At the PBEsol level, GaIn$_2$PSb$_2$ (space group I-4m2) shows a unit cell dimension a of 4.357 Å, a length of lattice vector c of 18.57 Å, a calculated density of 5.407 g/cc and an average distance from each atom to its closest neighbor of 2.620 Å.
In the lab, TiN (Fm-3m) shows a = 4.234 Å (rock salt (B1), powder, X-ray diffraction) and a density of 5.4 g/cm³ (cubic (fcc)). At the PBEsol level, rock-salt TiN (space group Fm-3m) shows a unit cell dimension a of 4.206 Å, a calculated density of 5.522 g/cc and an average distance from each atom to its closest neighbor of 2.103 Å.
When KNbO3 (Amm2) at ambient pressure is measured, the density is 4.59 g/cm³ (298 K). At the PBEsol level, rhombohedral KNbO3 (space group R3m) (at 2 GPa) shows a unit cell dimension a of 5.631 Å, a length of lattice vector c of 6.911 Å, a calculated density of 4.725 g/cc, an average distance from each atom to its closest neighbor of 2.074 Å, a minimum first-shell distance around K of 2.747 Å and a longest K bond length in the first coordination shell of 2.893 Å.
Experimentally, MgCaC2O6 (dolomite, R-3) at ambient pressure has a = 4.808, c = 16.01 Å (hexagonal axes) and a density of 2.85 g/cm³ (specific gravity). At the PBEsol level, dolomite MgCaC$_2$O$_6$ (at 4 GPa) shows a unit cell dimension a of 4.782 Å, a length of lattice vector c of 15.46 Å, a calculated density of 2.999 g/cc, an average distance from each atom to its closest neighbor of 1.470 Å, a minimum first-shell distance around Ca of 2.333 Å and a longest Ca bond length in the first coordination shell of 2.333 Å.
When TiPbO3 (macedonite, tetragonal perovskite, P4mm) at ambient pressure is measured, the density is 7.82 g/cm³. When TiPbO3 (P4mm) at ambient pressure is measured, a = 3.899, c = 4.167 Å (158 K, diffraction). At the PBEsol level, tetragonal perovskite TiPbO$_3$ (at 10 GPa) shows a unit cell dimension a of 3.847 Å, a calculated density of 8.695 g/cc, an average distance from each atom to its closest neighbor of 2.014 Å, a minimum first-shell distance around O of 1.821 Å and a longest O bond length in the first coordination shell of 1.933 Å.
Measurements on BAs (F-43m) find a = 4.776 Å (zincblende, 298 K) and a density of 5.22 g/cm³. According to PBEsol, cubic BAs has a unit cell dimension a of 4.781 Å, a calculated density of 5.212 g/cc, an average distance from each atom to its closest neighbor of 2.070 Å and an average bond length from As to its 4 closest atoms of 2.070 Å.
In experiments on unstrained Li2S (Fm-3m), the density is 1.64 g/cm³. In experiments on unstrained Li2S (fluorite, Fm-3m), a = 5.7 Å. At the PBEsol level, antifluorite Li$_2$S (space group Fm-3m) (uniaxial strain ∥ [111]: -2%) shows a unit cell dimension a of 5.632 Å, a calculated density of 1.709 g/cc, an average distance from each atom to its closest neighbor of 2.412 Å, a minimum first-shell distance around Li of 2.412 Å, a longest Li bond length in the first coordination shell of 2.448 Å and an average lateral strain of 0.385 %.
According to PBEsol, CuAu-ordered GaAlAs2 (space group P-4m2) (-3.6% uniaxial strain along [001]) has a unit cell dimension a of 4.059 Å, a length of lattice vector c of 5.459 Å, a calculated density of 4.551 g/cc, an average distance from each atom to its closest neighbor of 2.444 Å, a minimum first-shell distance around As of 2.443 Å and a longest As bond length in the first coordination shell of 2.449 Å.
In experiments on BP (F-43m), a = 4.538 Å (sphalerite, 298 K, low-temperature form) and the density is 2.97 g/cm³ (sphalerite, theoretical (X-ray) density). According to PBEsol, zinc-blende BP (space group F-43m) has a unit cell dimension a of 4.521 Å, a calculated density of 3.004 g/cc, an average distance from each atom to its closest neighbor of 1.957 Å and an average bond length from B to its 4 closest atoms of 1.957 Å.
As measured, MgGeO3 (ilmenite, R-3) at ambient pressure has a = 4.932, c = 13.723 Å (40 K, X-ray powder diffraction) and a density of 4.97 g/cm³. According to PBEsol, ilmenite-type MgGeO$_3$ (at 12 GPa) has a unit cell dimension a of 4.880 Å, a length of lattice vector c of 13.40 Å, a calculated density of 5.225 g/cc, an average distance from each atom to its closest neighbor of 1.869 Å, a minimum first-shell distance around Ge of 1.843 Å and a longest Ge bond length in the first coordination shell of 1.938 Å.
According to r2SCAN, SnSi5 (space group I-4m2) (-3% biaxial strain in the (001) plane) has a unit cell dimension a of 3.851 Å, a length of lattice vector c of 17.32 Å, a calculated density of 3.349 g/cc, an average distance from each atom to its closest neighbor of 2.376 Å, a minimum first-shell distance around Si of 2.343 Å and a longest Si bond length in the first coordination shell of 2.527 Å.
When LiBeP (P4/nmm) is measured, a = 3.617, c = 6.032 Å (anti-PbFCl type) and the density is 1.98 g/cm³ (anti-PbFCl type). According to PBEsol, LiBeP (space group P4/nmm) has a unit cell dimension a of 3.584 Å, a length of lattice vector c of 5.958 Å, a calculated density of 2.037 g/cc and an average distance from each atom to its closest neighbor of 2.331 Å.
Measurements on GaAs (F-43m) find a = 5.653 Å (zincblende, table headed low temperature) and a density of 5.32 g/cm³ (cubic, 298 K). According to PBEsol, zinc-blende GaAs (space group F-43m) has a unit cell dimension a of 5.661 Å, a calculated density of 5.296 g/cc, an average distance from each atom to its closest neighbor of 2.451 Å, a minimum first-shell distance around As of 2.451 Å and a longest As bond length in the first coordination shell of 2.451 Å.
Experimentally, NaH (Fm-3m) has a = 4.879 Å (fcc) and a density of 1.36 g/cm³ (298 K). At the PBEsol level, NaH (space group Fm-3m) shows a unit cell dimension a of 4.791 Å, a calculated density of 1.449 g/cc, an average distance from each atom to its closest neighbor of 2.396 Å and an average bond length from Na to its 6 closest atoms of 2.396 Å.
According to PBEsol, BeZnS$_2$ (beryllium zinc sulfide) (space group P3m1) (uniaxial strain ∥ [0001]: -2%) has a unit cell dimension a of 3.611 Å, a length of lattice vector c of 5.836 Å, a calculated density of 3.490 g/cc, an average distance from each atom to its closest neighbor of 2.143 Å, a minimum first-shell distance around Zn of 2.262 Å and a longest Zn bond length in the first coordination shell of 2.279 Å.
At the PBEsol level, the Ag-Al compound AgAl (space group P-6m2) shows a unit cell dimension a of 2.937 Å, a length of lattice vector c of 4.337 Å, a calculated density of 6.913 g/cc and an average distance from each atom to its closest neighbor of 2.753 Å.
In the lab, unstrained InN (hexagonal, P63mc) shows a = 3.533, c = 5.693 Å. In the lab, unstrained InN (wurtzite, P63mc) shows a density of 6810 kg/m³ (300 K). At the PBEsol level, wurtzite InN (space group P6$_3$mc) ((0001) plane strained biaxially by -0.8%) shows a unit cell dimension a of 3.512 Å, a length of lattice vector c of 5.757 Å, a calculated density of 6.956 g/cc, an average distance from each atom to its closest neighbor of 2.151 Å, a minimum first-shell distance around In of 2.151 Å and a longest In bond length in the first coordination shell of 2.163 Å.
Experiment gives PbS (Fm-3m) a = 5.94 Å (cubic) and a density of 7.5 g/cm³ (300 K). According to PBEsol, galena (PbS) (space group Fm-3m) (initial structure: rock salt) has a unit cell dimension a of 5.902 Å, a calculated density of 7.731 g/cc, an average distance from each atom to its closest neighbor of 2.951 Å and a minimum Pb–neighbor distance d$_{min}$ of 2.951 Å.
As measured, NaF (Fm-3m) has a = 4.615 Å (rock salt, X-ray diffraction) and a density of 2.79 g/cm³ (cubic, single crystal, 298 K). At the PBEsol level, B1 NaF shows a unit cell dimension a of 4.646 Å, a calculated density of 2.782 g/cc, an average distance from each atom to its closest neighbor of 2.323 Å, a minimum first-shell distance around F of 2.323 Å and a longest F bond length in the first coordination shell of 2.323 Å.
As measured, ZrNCl (R-3m) at ambient pressure has a = 3.604, c = 27.672 Å (diffraction). According to PBE+D3(BJ), ZrNCl (space group R-3m) (at 4.5 GPa) has a unit cell dimension a of 3.565 Å, a length of lattice vector c of 26.18 Å, a calculated density of 4.864 g/cc, an average distance from each atom to its closest neighbor of 2.311 Å, a minimum first-shell distance around Cl of 2.717 Å and a longest Cl bond length in the first coordination shell of 3.034 Å.
As measured, ZrH2 (I4/mmm) has a = 3.519 Å (tetragonal, 298 K, body-centred tetragonal cell) and a density of 5.616 g/cm³ (tetragonal). At the r2SCAN level, tetragonal ZrH$_2$ shows a unit cell dimension a of 3.522 Å, a length of lattice vector c of 4.430 Å, a calculated density of 5.636 g/cc and an average distance from each atom to its closest neighbor of 2.080 Å.
Experimentally, RhNaO2 (R-3m) has a = 3.097, c = 15.527 Å (diffraction). According to PBEsol, O3-RhNaO$_2$ (space group R-3m) has a unit cell dimension a of 3.122 Å, a length of lattice vector c of 15.23 Å, a calculated density of 6.119 g/cc and an average distance from each atom to its closest neighbor of 2.138 Å.
At the PBEsol level, ordered Mg$_{0.5}$Zn$_{0.5}$O (space group P3m1) (uniaxial strain ∥ [0001]: +1.5%) shows a unit cell dimension a of 3.252 Å, a length of lattice vector c of 5.207 Å, a calculated density of 4.237 g/cc, an average distance from each atom to its closest neighbor of 1.975 Å, a minimum first-shell distance around O of 1.966 Å and a longest O bond length in the first coordination shell of 1.994 Å.
Measurements on Zr3Al (Pm-3m) find a = 4.372 Å (Cu3Au type) and a density of 5.971 g/cm³ (X-ray density). According to PBEsol, Zr3Al (space group Pm-3m) has a unit cell dimension a of 4.329 Å, a calculated density of 6.153 g/cc and an average distance from each atom to its closest neighbor of 3.061 Å.